CHGNet 0.3.0 (machine-learned potential) predicts that In4AlPAs4 in Imm2 (under 3 GPa) has a volume of 26.1 Å3/atom. PET-OMAD-S (machine-learned potential) predicts that MgZn2S2Te in Imm2 has a volume of 23.2 Å3/atom. DFT (LDA) predicts that NbMo in Cmm2 has a D(E) averaged from about 0.2 eV below to about 0.2 eV above E_F of 0.673 states/eV per atom. DFT-HSE06 predicts that In2Ga3AlP6 in P-4m2 has a calculated band gap of 2.06 eV. In experiments on SiC (P63mc), the band gap is 3.3 eV (2H, indirect). rev-vdW-DF2 predicts that 2H-silicon carbide in P63mc has a calculated band gap of 2.29 eV. DFT-r2SCAN gives BaSrZnSeO6 in F-43m a highest zone-center phonon frequency of the computed cell of 680.4 cm^-1. As measured, Gd2O2S (P-3m1) has a volume of 17.15 Å³/atom (293 K, diffraction). DFT-PBEsol predicts that hexagonal gadolinium oxysulfide has a volume of 16.6 Å3/atom. DFT-PBEsol gives Ta3W2Cu in P4/mmm (remark: without LO-TO splitting) an ω_max(Γ) of 189 cm^-1.